Computed values

Compound  Space group  System  Theory  Remark  Result  observed
monoclinic ordered TiS1.5Se0.5  Pm  -  r2SCAN+rVV10  -  atomic volume 20.0 Å³/atom  -
triclinic Ba4Zn3HgAs4  P1  -  DFT-r2SCAN  -  atomic volume 29.2 Å³/atom  -
cubic LiZrIrGe  F-43m  -  DFT-HSE06  doubtful: it includes the strain energy of another functional's geometry  formation energy per atom -0.93 eV atom⁻¹  -
cubic V2MoCr  F-43m  -  HSE12s  -  DOS within ~0.2 eV of EF 0.819 states/eV per atom; ⟨vF⟩ 5.214 10⁵ m/s; stiffness matrix element C11 390.1 GPa; stiffness matrix element C12 184.8 GPa; stiffness matrix element C44 -64.56 GPa  -
rhombohedral tantalum monoxide (TaO)  R-3m  -  WC  -  DOS within ~0.2 eV of EF 0.427 states/eV per atom; ⟨vF⟩ 7.768 10⁵ m/s  -
orthorhombic Cu2HgSnS2Te2  Fmm2  -  PET-MAD-S 1.6 (machine-learned potential)  -  bulk modulus B 56 GPa  -
orthorhombic Cu2SnTe3  Imm2  under biaxial strain of +1% in the (010) plane  PET-OMAD-S (machine-learned potential)  without LO-TO splitting  maximum zone-center phonon frequency (no LO-TO splitting) 178 1/cm  -
rhombohedral aluminum monoselenide (AlSe)  R3m  -  r2SCAN+D3(BJ)  -  mass density 3.539 g/cm3; mean NN distance 2.442 Å; length of lattice vector a 3.740 Å; c-axis length 24.63 Å; ⟨dNN⟩ (Al site, 4-fold coordination) 2.474 Å  -
cubic Ba2IrZnO6  Fm-3m  under biaxial strain of -1% in the (001) plane  SCAN+rVV10  not the ground state  net magnetization 0.30 Bohr magnetons per atom  -
hexagonal copper(I) phosphide (Cu3P)  P6322  -  DFT-PBEsol  without LO-TO splitting  maximum zone-center phonon frequency (no LO-TO splitting) 358 1/cm  -
CuC2N3  Cmcm  +2% biaxial strain in the (010) plane, other dimensions held  rVV10  doubtful: it relaxed to a cell whose proportions differ from the given one's by over 8%; without LO-TO splitting  maximum zone-center phonon frequency (no LO-TO splitting) 2358 1/cm  unstrained CuC2N3 (Cmcm): highest zone-centre phonon = 2294 cm⁻¹ (powder, Raman and infrared spectroscopy)
tetragonal MnCuSe2  P-4m2  -  rVV10+SOC  -  net magnetization 1.00 Bohr magnetons per atom  -
tetragonal BaPdSiGe2  I4mm  under biaxial strain of +1% in the (100) plane  DFT-r2SCAN  without LO-TO splitting  maximum zone-center phonon frequency (no LO-TO splitting) 261 1/cm  -
orthorhombic ReTiMo2Te8  Pmm2  -  r2SCAN+rVV10  -  net magnetization 0.06 Bohr magnetons per atom  -
monoclinic InGa3AsSb3  Cm  -  DFT-HSE06  -  atomic volume 23.3 Å³/atom  -
CaBiAsO6  P312  -  DFT-PBEsol  -  atomic volume 13.1 Å³/atom  -
trigonal ZrTi2Ni3Si3  P3m1  under biaxial strain of +3% in the (0001) plane  DFT-r2SCAN  doubtful  εs 26.6  -
Sr2P2O2S3  C2/m  -  TASK  -  calculated electronic band gap 1.46 eV  -
cubic ZrNbV4  F-43m  [111] axis strained uniaxially by -1%  DFT-PBEsol  -  atomic volume 15.3 Å³/atom  -
rhombohedral NaGeCl3  R3c  (0001) plane strained biaxially by +2.25%, remaining dimensions unchanged  DFT-PBEsol  -  εs 6.4  -
cubic CaCu4In  F-43m  [001] axis strained uniaxially by +0.75%  PET-OMat-S (machine-learned potential)  without LO-TO splitting  maximum zone-center phonon frequency (no LO-TO splitting) 241 1/cm  -
FePdAl2  P4/mmm  -  DFT-PBEsol  -  DOS within ~0.2 eV of EF 0.292 states/eV per atom; ⟨vF⟩ 4.750 10⁵ m/s; Hill shear modulus 102.2 GPa; Young's modulus E in the Hill approximation 258.6 GPa; stiffness matrix element C11 293.6 GPa; stiffness matrix element C12 133.1 GPa  -
rhombohedral Rb4HgP2  R-3m  -  DFT-HSE06  -  calculated lowest direct bandgap 1.484 eV  -
Ni4N  Pm-3m  -  PET-OMat-S (machine-learned potential)  -  frequency of the lowest Γ-point optical mode (negative values denote imaginary frequencies) 116.2 1/cm  -
rhombohedral Na2Li2SrP2  R-3m  -  PET-OMAD-S (machine-learned potential)  without LO-TO splitting  maximum zone-center phonon frequency (no LO-TO splitting) 378 1/cm  -
Ba3InO5  I4/mcm  -  MACE-MPA-0 (machine-learned potential)  -  Hill shear modulus 25.32 GPa; Young's modulus E in the Hill approximation 66.31 GPa; stiffness matrix element C11 82.64 GPa; stiffness matrix element C12 41.17 GPa; stiffness matrix element C13 43.48 GPa; stiffness matrix element C33 104.1 GPa  -
PtPd  I41/amd  -  DFT-r2SCAN  -  resistivity ρ at 300 K 16.2 micro-ohm cm  -
orthorhombic InBNAs  Amm2  -  rev-vdW-DF2  -  formation energy per atom -0.08 eV atom⁻¹  -
orthorhombic ordered Zn0.5Hg0.5S  Pmn21  (001) plane strained biaxially by +1.5%, remaining dimensions unchanged  Stillinger-Weber (force field)  -  frequency of the lowest Γ-point optical mode (negative values denote imaginary frequencies) 36.10 1/cm  -
CdCN2  I-42d  -  DFT-PBEsol  doubtful  hole eff. mass (directional harmonic avg.) 1.706 m0  -
hexagonal TiPtSi  P63mc  -  DFT-HSE06  -  calculated electronic band gap 0.00 eV  -
cubic Ti4Ni3PtGe4  P-43m  -  MS2  doubtful: it includes the strain energy of another functional's geometry  formation energy per atom -0.73 eV atom⁻¹  -